Calculated properties

Mg2GeO4 (Imma) was studied in rigid-ion Morse (force field), where its V/N equals 10.6 Å3/atom. Experiment gives Mg2GeO4 (Fd-3m) a volume of 10.01 Å³/atom (diffraction).
Within PET-OMat-S (machine-learned potential), rhombohedral K₄BeAsP (R3m) is found to have a V/N of 33.9 Å3/atom.
hexagonal barium difluoride (P6₃/mmc) was studied in LDA, where its V/N equals 15.6 Å3/atom. In experiments on BaF2 (Fm-3m), the volume is 19.86 Å³/atom (diffraction).
Within PET-OMat-S (machine-learned potential), triclinic Ta₂Nb₂AsP₇ (P1) is found to have a V/N of 16.5 Å3/atom.